Simulation summary

Calculations on orthorhombic Ag<sub>2</sub>GeO<sub>3</sub> (P2<sub>1</sub>2<sub>1</sub>2<sub>1</sub>, No. 19) with DFT (r2SCAN) yield a volume of 14.3 Å³/atom.

Calculations on SnV4O12 (C2) with DFT (r2SCAN) yield a volume of 14.7 Å³/atom.

Calculations on monoclinic In<sub>3</sub>PTe<sub>3</sub> (Cm, No. 8) with DFT (r2SCAN) yield a volume of 33.3 Å³/atom.

Calculations on monoclinic K<sub>2</sub>Dy<sub>4</sub>Cu<sub>4</sub>S<sub>9</sub> (C2/m, No. 12) with r²SCAN+rVV10 yield a volume of 20.8 Å³/atom. When it is measured, the volume is 21.20 Å³/atom (diffraction).

With HSE06+D3, we obtain for monoclinic BaSn<sub>2</sub>O<sub>3</sub> (C2/c, No. 15) a volume of 19.9 Å³/atom.

With hybrid DFT (HSE06), we obtain for RbPO3 (Pnma) a volume of 18.3 Å³/atom. As measured, RbPO3 (P21/c) has a volume of 16.50 Å³/atom (diffraction).

Calculations on hexagonal ScS (P6<sub>3</sub>/mmc, No. 194) with DFT (r2SCAN) yield a volume of 17.8 Å³/atom. In experiments on ScS (Fm-3m), the volume is 17.23 Å³/atom (diffraction).

Calculations on Na3Ca2BiO6 (Fddd) with DFT (r2SCAN) yield a volume of 13.3 Å³/atom. Experimentally, it has a volume of 13.41 Å³/atom (294 K, diffraction).

Calculations on HoNi₄In₆ (I4̄2m) with DFT (r2SCAN) yield a volume of 18.9 Å³/atom.

Calculations on fcc In with r²SCAN+rVV10 yield a volume of 25.6 Å³/atom. When In (I4/mmm) is measured, the volume is 26.14 Å³/atom (diffraction).

With r²SCAN+U, we obtain for monoclinic Li<sub>2</sub>Mn<sub>2</sub>(PO<sub>4</sub>)<sub>3</sub> (P2<sub>1</sub>/c, No. 14) a volume of 11.0 Å³/atom.

Calculations on monoclinic Hf<sub>12</sub>Sn<sub>3</sub>TcO<sub>32</sub> (C2, No. 5) with PBE0 yield a volume of 12.1 Å³/atom.

With DFT (r2SCAN), we obtain for Mg2VO4Br (Pbcm) a volume of 15.5 Å³/atom.

Calculations on triclinic GeSiTe<sub>3</sub> (P-1, No. 2) with r²SCAN+rVV10 yield a volume of 35.0 Å³/atom.

With DFT (r2SCAN), we obtain for tetragonal Ba<sub>4</sub>HfTi<sub>3</sub>O<sub>12</sub> (I4mm, No. 107) a volume of 13.3 Å³/atom.

With DFT (r2SCAN), we obtain for rhombohedral Au<sub>4</sub>SnP<sub>10</sub> (R3m, No. 160) a volume of 19.6 Å³/atom.

With r²SCAN+rVV10, we obtain for monoclinic Bi<sub>7</sub>Ge<sub>8</sub>NbTe<sub>20</sub> (Cm, No. 8) a volume of 30.9 Å³/atom.

With r²SCANh, we obtain for monoclinic ScIrO<sub>4</sub> (P2<sub>1</sub>/c, No. 14) a volume of 11.1 Å³/atom.

With r²SCAN+rVV10, we obtain for tetragonal CaLa<sub>5</sub>Se<sub>8</sub> (I-4, No. 82) a volume of 26.4 Å³/atom.

Calculations on Zr2TiN2 (C2/m) with r²SCAN+rVV10 yield a volume of 13.4 Å³/atom.

Calculations on orthorhombic Sc<sub>4</sub>PSe<sub>3</sub> (Cmmm, No. 65) with DFT (r2SCAN) yield a volume of 20.0 Å³/atom.

With DFT (r2SCAN), we obtain for orthorhombic CaC<sub>2</sub>O<sub>4</sub> (Pmna, No. 53) a volume of 15.6 Å³/atom.

With DFT (r2SCAN), we obtain for tetragonal Ag<sub>6</sub>ZnGa (P4/mmm, No. 123) a volume of 16.8 Å³/atom.

With r²SCAN+rVV10, we obtain for Cd3ZnO4 (Pmn21) a volume of 14.8 Å³/atom.